Formula  Space group  Case  Functional  Remark  Result  experiment
RbTl2BiSe3  P213, no. 198  -  r²SCAN+rVV10  -  density 6.96 g/cm³; energy above competing phases 47 meV/atom; cohesive energy 2.97 eV/atom  -
Co2RhPt2  I4/mmm  -  r2SCAN  -  formation energy -0.07 eV per atom  -
LiBa3LuSi2N6  Cc, no. 9  -  r²SCANh  -  volume 16.6 Å³ per atom  -
LaNiGe  P4/nmm, no. 129  -  r2SCAN  -  shear modulus 22 GPa; Young's modulus 60 GPa  -
Hf3PdGe3  C2/m  -  r2SCAN  -  formation energy -0.70 eV per atom  -
Ba2Si3O8  P21/c, no. 14  fluorine dopant on an oxygen site (F(O))  the study of a defect in HSE06 (on r²SCAN's structures)  -  dopant donor level below the conduction-band bottom, by HSE06 1.28 eV; defect's acceptor level by HSE06, above the valence-band top 5.02 eV; defect's deepest level by HSE06, from the nearer band edge 1.28 eV  -
Ag2Al6AsP3S4  Pmc21, no. 26  -  HSE06 with spin-orbit coupling where it matters, at 300 K  -  density-of-states mass of the holes in HSE06 0.97 mₑ  -
TlBO3  Pnma  -  r²SCAN+rVV10  -  formation energy -1.60 eV per atom  -
Ag16In7Ga8MoTe16Se16  P2, no. 3  -  r²SCAN+rVV10  the magnetic order is undecided  largest atomic moment 0.67 μB; magnetisation 0.01 T; lead of parallel spins over the best other order 0.0 meV per magnetic atom  -
KAg2PS4  I-42m, no. 121  -  HSE06  -  volume 23.2 Å³ per atom  volume = 22.56 Å³/atom (diffraction)
Li2GeO3  C2/c, no. 15  -  HSE06  -  calculated band gap 6.47 eV  Li2GeO3 (phase not stated): optical gap = 6.0 eV (approximate value, photoluminescence)
Li2ScHfN3  R3m, no. 160  -  r²SCANh  -  net magnetic moment 0.00 μB per atom  -